PET-OMAD-S (machine-learned potential) run on Al5AsTe2Se2 [Immm] finished: elastic Debye temperature θ_D = 278.4 K
evGW0@r2SCAN run on Mn2Mg2Te3Se [Fmm2] (remark: not the ground state) finished: computed bandgap = 2.65 eV
PBEsol+DMFT run on Zr3Fe2Si4(0 1 0) slab [C2/m], 3.9 Å slab finished: largest local d moment surviving at long times in the paramagnet = 0.322 Bohr magnetons, maximum short-time (τ = 0) d-shell moment = 1.722 Bohr magnetons, mass enhancement m*/m = 1.239
GAM run on AlNi6Te2 [Cm], neutral Te vacancy (8-fold site), 36-atom supercell, referenced to the pure elements (remark: doubtful: it includes the strain energy of another functional's geometry) finished: E_form = 1.86 eV
hybrid DFT (HSE06) run on KNaCdSnS4 [I-4] finished: V/N = 27.4 Å3/atom
SevenNet-0 (machine-learned potential) run on hexagonal NbSi2(11-20) slab, 8.7 Å slab finished: surface energy = 1.53 J/m^2
PET-MAD-S 1.6 (machine-learned potential) run on PbLi2F6 [P-31m] finished: shear modulus (VRH average) = 36.56 GPa, isotropic Young's modulus in the Voigt–Reuss–Hill (VRH) scheme = 91.39 GPa, C11 = 99.15 GPa, C12 = 32.48 GPa, C13 = 44.68 GPa, C33 = 109.1 GPa
DFT (PBEsol) run on Pt3Te8 [R-3] finished: average DOS within approximately ±0.4 eV of the Fermi level = 0.484 states/eV per atom, shear modulus (VRH average) = 36.78 GPa, isotropic Young's modulus in the Voigt–Reuss–Hill (VRH) scheme = 94.51 GPa, C11 = 109.2 GPa, C12 = 45.71 GPa, C13 = 53.50 GPa
DFT (r2SCAN) run on Cu2SiSSe2 [Cmc21] finished: harmonic mean of the directional hole effective masses = 0.677 m₀
r2SCAN+rVV10 run on Y6CoI10 [P-1], neutral Y-on-I antisite (site 3 of 5), 34-atom cell, from the pure elements (remark: doubtful: it includes the strain energy of another functional's geometry) finished: E_form = 4.64 eV
DFT (r2SCAN) run on Al3Ga3N4P2 [P-4m2] finished: cell parameter a = 3.410 Å, lattice parameter c = 13.96 Å
HISS run on monoclinic ZrO2 [P21/c] finished: computed lowest direct bandgap = 6.167 eV [experiment: smallest direct gap = 5.3 eV (monoclinic, electron energy loss spectroscopy)]
LAK run on AlRhIrCd [F-43m] (remark: doubtful) finished: average DOS within approximately ±0.4 eV of the Fermi level = 0.317 states/eV per atom
hybrid DFT (HSE06) run on Al2CuPd2Y3Mg [Amm2], neutral Cu antisite on the Pd site, 36 atoms/cell finished: average DOS within approximately ±0.4 eV of the Fermi level = 0.511 states/eV per atom
DFT (LDA) run on Zr4Hf2CN5 [Pmmm], neutral Zr vacancy (site 1 of 3), 48 atoms/cell finished: average DOS within approximately ±0.4 eV of the Fermi level = 0.285 states/eV per atom
DFT (LDA) run on Al2GaAs3 [Cmc21] finished: conduction-band effective mass = 0.28 m₀
r2SCAN+rVV10 run on eulytite (Bi4Si3O12) finished: ΔH_f = -2.23 eV per atom
MS2 run on CuBiBaS3 [Cmcm] (remark: doubtful: it includes the strain energy of another functional's geometry) finished: ΔH_f = -0.98 eV per atom
DFT (PBEsol) run on Ga7Fe5Zr [Cm] finished: average DOS within approximately ±0.4 eV of the Fermi level = 0.638 states/eV per atom, spin polarization around the Fermi energy = -19.31 %, maximum atom-resolved spin moment = 2.198 Bohr magnetons
PET-OMat-S (machine-learned potential) run on MoNbTa3S10 [R3m], neutral S vacancy (site 6 of 10), 45-atom supercell, referenced to the pure elements (remark: doubtful: it includes the strain energy of another functional's geometry) finished: E_form = 3.03 eV
hybrid DFT (HSE06) run on Ni3PdTiZr2P4 [Pm] finished: computed bandgap = 0.00 eV
hybrid DFT (HSE06) run on Mg4Zn11FeSe8Te8 [P3m1] finished: computed electronic gap between occupied and empty levels = 1.598 eV, maximum atom-resolved spin moment = 3.518 Bohr magnetons
DFT (PBEsol) run on SnIr2LaSb(1 0 0) slab [P4/nmm], 6.6 Å slab finished: electron work function = 3.99 eV
DFT (PBEsol) run on InNb5(1 1 0) slab [P4/mmm], 9.6 Å slab finished: average DOS within approximately ±0.2 eV of the Fermi level = 1.129 states/eV per atom